First-principles data

- CsCl-type rubidium chloride: DFT (LDA) shear modulus (Hill average) 15.47 GPa, Young's modulus (Hill average) 38.94 GPa, elastic constant C11 52.59 GPa, elastic constant C12 14.07 GPa, elastic constant C44 13.35 GPa, Poisson's ratio (Hill average) 0.259 [experiment: RbCl (Fm-3m): shear modulus 7.8 GPa, Poisson's ratio 0.268 (298.15 K); RbCl (NaCl structure, Fm-3m): Young's modulus 19.73 GPa (polycrystal, 298 K, Voigt-Reuss-Hill average of single-crystal constants, from single-crystal elastic constants)]
- ZrSSe [P3m1]: PET-MAD-S 1.6+D3(BJ) (machine-learned potential) shear modulus (Hill average) 22.43 GPa, Young's modulus (Hill average) 55.33 GPa, elastic constant C11 127.6 GPa, elastic constant C12 24.29 GPa, elastic constant C13 9.24 GPa, elastic constant C33 34.36 GPa
- CdZn₃SeSTe₂ [P3m1], 1 + 1 superlattice: DFT (LDA) (remark: doubtful) shear modulus (Hill average) 19.10 GPa, Young's modulus (Hill average) 51.68 GPa, elastic constant C11 79.55 GPa, elastic constant C12 51.33 GPa, elastic constant C13 37.39 GPa, elastic constant C33 117.9 GPa
- YScAlN₃ [P2/m], 1 + 1 superlattice: PET-OMAD-S (machine-learned potential) shear modulus (Hill average) 130.6 GPa, Young's modulus (Hill average) 318.6 GPa
- SrH2 [Fm-3m]: DFT-PBEsol shear modulus (Hill average) 25.64 GPa, Young's modulus (Hill average) 62.80 GPa, elastic constant C11 72.14 GPa, elastic constant C12 20.94 GPa, elastic constant C44 25.67 GPa, Poisson's ratio (Hill average) 0.225
- zinc-blende SiGe, 1 + 1 superlattice: DFT-PBE shear modulus (Hill average) 55.30 GPa, Young's modulus (Hill average) 133.1 GPa
- VCrS₄ [P222₁], 2 + 2 superlattice: MACE-MPA-0 (machine-learned potential) shear modulus (Hill average) 9.31 GPa, Young's modulus (Hill average) 23.86 GPa
- TaNbO4F2 [P4/mmm], 1 + 1 superlattice: SevenNet-l3i5 (machine-learned potential) shear modulus (Hill average) 81.71 GPa, Young's modulus (Hill average) 211.4 GPa, elastic constant C11 338.7 GPa, elastic constant C12 223.7 GPa, elastic constant C13 29.07 GPa, elastic constant C33 331.3 GPa
- MgFeS2O8 [C2/m], 1 + 1 superlattice: MACE-MPA-0 (machine-learned potential) shear modulus (Hill average) 37.28 GPa, Young's modulus (Hill average) 93.57 GPa, highest zone-centre vibration of the computed cell 1162 cm⁻¹, Poisson's ratio (Hill average) 0.255, longitudinal speed of sound in a polycrystal 6.024 km/s, transverse speed of sound in a polycrystal 3.455 km/s
- In₂Ga₂Sb₃As [Cm], 1 + 1 superlattice: MACE-MPA-0+D3(BJ) (machine-learned potential) shear modulus (Hill average) 22.16 GPa, Young's modulus (Hill average) 57.95 GPa, highest zone-centre vibration of the computed cell 228.2 cm⁻¹
- MgCdSi₂P₄ [I4̄]: MACE-MPA-0 (machine-learned potential) shear modulus (Hill average) 30.83 GPa, Young's modulus (Hill average) 82.07 GPa, elastic constant C11 125.9 GPa, elastic constant C12 70.86 GPa, elastic constant C13 66.74 GPa, elastic constant C33 86.05 GPa
- MgCdZn₂S₃Te [Pmm2], 1 + 1 superlattice: PET-MAD-S 1.6+D3(BJ) (machine-learned potential) shear modulus (Hill average) 23.01 GPa, Young's modulus (Hill average) 61.38 GPa, highest zone-centre vibration of the computed cell 365.8 cm⁻¹
- PdRuCo₈ [P2/m], 1 + 1 superlattice: MACE-MPA-0 (machine-learned potential) shear modulus (Hill average) 101.8 GPa, Young's modulus (Hill average) 260.2 GPa, Poisson's ratio (Hill average) 0.278, longitudinal speed of sound in a polycrystal 5.884 km/s, transverse speed of sound in a polycrystal 3.264 km/s, elastic Debye temperature 475.5 K
- Mg₃Sb₂P₄ [P4̄3m]: PET-OMAD-S (machine-learned potential) shear modulus (Hill average) 7.34 GPa, Young's modulus (Hill average) 21.06 GPa, elastic constant C11 71.51 GPa, elastic constant C12 44.40 GPa, elastic constant C44 4.74 GPa, Poisson's ratio (Hill average) 0.434
- AgAuNi₂Pd₂Sn₂ [P3m1], 1 + 1 superlattice: PET-OMat-S (machine-learned potential) shear modulus (Hill average) 15.55 GPa, Young's modulus (Hill average) 43.96 GPa, elastic constant C11 96.66 GPa, elastic constant C12 79.24 GPa, elastic constant C13 64.79 GPa, elastic constant C33 158.3 GPa
- HfZrGeSiO₈ [P2], 2 + 2 superlattice: MACE-MPA-0 (machine-learned potential) shear modulus (Hill average) 90.93 GPa, Young's modulus (Hill average) 239.4 GPa, Poisson's ratio (Hill average) 0.316, longitudinal speed of sound in a polycrystal 7.150 km/s, transverse speed of sound in a polycrystal 3.706 km/s, elastic Debye temperature 565.5 K
- Cd₂Hg₂S₃Se [Pmm2], 2 + 2 superlattice: PET-OMat-S (machine-learned potential) shear modulus (Hill average) 16.44 GPa, Young's modulus (Hill average) 44.34 GPa
- LiCuClBr [Pm], 1 + 1 superlattice: PET-OMat-S (machine-learned potential) shear modulus (Hill average) 9.35 GPa, Young's modulus (Hill average) 25.59 GPa, highest zone-centre vibration of the computed cell 360.9 cm⁻¹, Poisson's ratio (Hill average) 0.368, longitudinal speed of sound in a polycrystal 3.583 km/s, transverse speed of sound in a polycrystal 1.637 km/s
- NbCr₂RuC₂ [P4mm]: PET-OMat-S (machine-learned potential) shear modulus (Hill average) 88.10 GPa, Young's modulus (Hill average) 236.2 GPa, elastic constant C11 344.7 GPa, elastic constant C12 300.3 GPa, elastic constant C13 131.4 GPa, elastic constant C33 414.7 GPa
- FeCoNi [Pmm2], 1 + 1 superlattice: PET-OMat-S (machine-learned potential) shear modulus (Hill average) 65.70 GPa, Young's modulus (Hill average) 167.7 GPa, Poisson's ratio (Hill average) 0.276, longitudinal speed of sound in a polycrystal 4.947 km/s, transverse speed of sound in a polycrystal 2.751 km/s, elastic Debye temperature 409.4 K [experiment: FeCoNi (Fm-3m): shear modulus 60 GPa (polycrystal), Young's modulus 162 GPa (polycrystal), Poisson's ratio 0.35 (polycrystal)]
- Pt₂NiPdGe₄ [Pm], 1 + 1 superlattice: PET-OMat-S (machine-learned potential) shear modulus (Hill average) 45.68 GPa, Young's modulus (Hill average) 122.8 GPa, highest zone-centre vibration of the computed cell 246.8 cm⁻¹, Poisson's ratio (Hill average) 0.344, longitudinal speed of sound in a polycrystal 4.186 km/s, transverse speed of sound in a polycrystal 2.043 km/s
- Mg₂TlInH₆ [P4/mmm], 1 + 1 superlattice: MACE-MPA-0 (machine-learned potential) shear modulus (Hill average) 22.23 GPa, Young's modulus (Hill average) 56.14 GPa, Poisson's ratio (Hill average) 0.263, longitudinal speed of sound in a polycrystal 3.752 km/s, transverse speed of sound in a polycrystal 2.129 km/s, elastic Debye temperature 302.4 K
- Zr2NbNiSi4 [Pm]: PET-OMat-S (machine-learned potential) shear modulus (Hill average) 66.11 GPa, Young's modulus (Hill average) 172.1 GPa, highest zone-centre vibration of the computed cell 418.9 cm⁻¹, Poisson's ratio (Hill average) 0.302, longitudinal speed of sound in a polycrystal 6.314 km/s, transverse speed of sound in a polycrystal 3.364 km/s
- BaNiPdAs₂ [P2/m], 2 + 2 superlattice: PET-OMat-S (machine-learned potential) shear modulus (Hill average) 24.35 GPa, Young's modulus (Hill average) 62.91 GPa